Computed values

tetragonal Mg-Pb compound MgPb [P4/mmm] (+1.2% equibiaxial strain in (001)) was studied in PBE+D3(BJ), where its DOS within ~0.2 eV of EF equals 0.445 states/eV per atom, its average Fermi velocity equals 12.31 10⁵ m/s and its mean biaxial stress (tension positive) equals 0.659 GPa.
Within revPBE, trigonal tin(IV) oxide [P3221] is found to have a calculated band-gap energy of 1.90 eV. In the lab, SnO2 (P42/mnm) shows a band gap of 3.6 eV (n-type).
Within GGA-PBEsol, cubic cesium tungsten thallium fluoride (Cs2WTlF6) [Fm-3m] is found to have an average volume per atom of 20.5 Å3/atom.
aluminium arsenide (-1.5% equibiaxial strain in (001)) was studied in PBEsol0, where its calculated smallest valence-to-conduction band gap at the same k-point equals 3.265 eV. Experimentally, unstrained AlAs (zincblende, F-43m) has a smallest direct gap of 3.03 eV (300 K, excitonic gap, photoluminescence).
monoclinic tantalum niobium oxide (TaNbO5) [P2/m] was studied in r²SCAN+rVV10, where its calculated band-gap energy equals 2.07 eV.
monoclinic Sc3BN4 [P21/m] was studied in PET-OMat-S (machine-learned potential), where its average volume per atom equals 11.5 Å3/atom.
KMgP [P4/nmm] was studied in RPBE, where its elastic modulus C33 equals 32.92 GPa, its elastic modulus C44 equals 14.61 GPa, its Voigt-Reuss-Hill Poisson ratio ν_VRH equals 0.206, its speed of sound (longitudinal, polycrystalline) equals 5.106 km/s, its vt (polycrystal) equals 3.107 km/s and its Debye temperature from elastic constants equals 342.7 K.
cubic BST 50/50 [Fm-3m] was studied in HSE, where its calculated band-gap energy equals 3.25 eV. In experiments on Ba0.5Sr0.5TiO3 (alloy, Pm-3m), the optical gap is 3.2 eV (film, spin-coated at 8000 rpm on Si, annealed at 850 C, Tauc plot from reflectance).
Within GGA-PBE, NbWCr2N2 [P4mm] is found to have an average volume per atom of 11.0 Å3/atom.
CuPt-ordered Ga0.5Al0.5As (-4.5% strain along [0001], no Poisson relaxation) was studied in GFN1-xTB (tight binding) (remark: without LO-TO splitting), where its highest optical phonon frequency at Γ equals 355 cm-1.
monoclinic ordered In0.75Ga0.25N [Pm] (uniaxial strain ∥ [010]: +2%) was studied in GGA-PBEsol, where its average volume per atom equals 14.5 Å3/atom.
W2MoO9 [Cmmm] was studied in SevenNet-l3i5 (machine-learned potential), where its average volume per atom equals 15.6 Å3/atom.
A 2D form of cobalt nickel bromide (CoNiBr4) (biaxial strain ε∥ = +1.5%) was studied in LDA, where its magnetic moment per atom equals 0.80 μB per atom.
orthorhombic titanium(IV) oxide [Pnma] (+4.5% equibiaxial strain in (010)) was studied in GGA-PBEsol, where its a equals 6.180 Å, its b equals 3.589 Å, its unit-cell edge length c equals 9.435 Å, its density equals 2.535 g/cm3, its mean distance to the closest neighbouring atom equals 1.841 Å and its smallest first-neighbour distance of oxygen equals 1.805 Å. Measurements on unstrained TiO2 (tetragonal) find a density of 4.23 g/cm³ (298 K).
Within PET-MAD-S 1.6 (machine-learned potential), trigonal barium strontium mercury arsenide (BaSrHgAs2) [P3m1] is found to have a B0 of 40 GPa.
Within GGA-PBE, 24R-zinc monosulfide [R3m] (+1.5% equibiaxial strain in (11-20)) is found to have an average volume per atom of 20.6 Å3/atom. When unstrained ZnS (8-layer polytype, P63mc) is measured, the volume is 19.71 Å³/atom (diffraction).
rhombohedral lithium tantalum niobium oxide (Li2TaNbO6) [R-3] (+1% strain along [11-20], no Poisson relaxation) was studied in revPBE (remark: doubtful), where its effective mass of electrons equals 0.61 mₑ.
Ni2GeSi [Pmn21] (-0.75% uniaxial strain along [001]) was studied in PET-MAD-S 1.6 (machine-learned potential), where its strain energy Es equals 0.236 meV/atom and its uniaxial stress σ (positive in tension) equals -0.818 GPa.
tetragonal PbSi4C5 [I-4m2] was studied in GFN1-xTB (tight binding), where its average volume per atom equals 12.3 Å3/atom.
Within GGA-PBEsol, monoclinic tantalum vanadium oxide (TaVO5) [P2/m] (at 15 GPa) is found to have an average volume per atom of 11.1 Å3/atom. When TaVO5 (Pnma) at ambient pressure is measured, the volume is 16.19 Å³/atom (diffraction).
Within HSE, trigonal hafnium platinum sulfide (HfPtS4) [P3m1] (in the unit cell of HfSnS4) is found to have a calculated band-gap energy of 1.77 eV.
trigonal ordered Cd0.25Zn0.75Se [P3m1] was studied in GGA-PBEsol, where its G_VRH equals 23.53 GPa, its aggregate Young's modulus Y (VRH) equals 62.51 GPa, its elastic modulus C11 equals 91.74 GPa, its elastic modulus C12 equals 46.27 GPa and its elastic modulus C13 equals 38.54 GPa.
monoclinic As2Sb2S3Te3 [C2/m] was studied in HSE, where its calculated band-gap energy equals 0.51 eV.
trigonal calcium bismuth chloride (Ca2BiCl) [P3m1] (in the unit cell of Ca2SbCl) was studied in GW (G0W0@PBEsol), where its calculated band-gap energy equals 1.38 eV.
MgSnSb2 [R3m] (on the lattice of MgSnBi2) was studied in LDA, where its average Fermi velocity equals 3.351 10⁵ m/s.
Within GGA-PBE, Hf2Ta3WC6 [C2] is found to have a DOS within ~0.4 eV of EF of 0.299 states/eV per atom.
Within GW (G0W0@LDA), 2H-SnS2 [P-3m1] (-0.8% biaxial strain in the (0001) plane) is found to have a calculated smallest valence-to-conduction band gap at the same k-point of 2.655 eV. Experiment gives unstrained SnS2 (P-3m1) a smallest direct gap of 2.88 eV (optical measurement).
MnP-type palladium monosilicide was studied in GGA-PBE, where its calculated band-gap energy equals 0.00 eV. Measurements on it find a band gap of 0 eV (B31, a metal, no gap).
Within r²SCAN, tetragonal disilver telluride [I4/mmm] is found to have a structural energy difference relative to the P21/c form of 43.76 meV/atom.
Within PBE+D4, cubic diamond (carbon) (-1.5% (001) biaxial strain, out-of-plane dimension fixed) is found to have a lowest Γ-point phonon frequency excluding acoustic modes (imaginary reported as negative) of 1339 cm-1, a direction-averaged optical dielectric constant of 5.789, a directionally averaged long-wavelength refractive index of 2.406 and a ne − no of 0.035. As measured, unstrained C (diamond, Fd-3m) has an electronic permittivity of 5.7 (square of refractive index) and a refractive index of 2.417 (visible light). As measured, unstrained C (graphite, P63/mmc) has a size of the birefringence of 0.5 (single crystal).
Within GGA-PBE, rhombohedral ordered Ga0.5Al0.5Sb [R3m] (+1.5% equibiaxial strain in (0001)) is found to have a strain energy Es of 4.126 meV/atom and a mean biaxial stress (tension positive) of 1.476 GPa.
Within GGA-PBE, rhombohedral Fe-Ni compound Fe4Ni [R-3m] (at 6 GPa) is found to have an average volume per atom of 10.6 Å3/atom.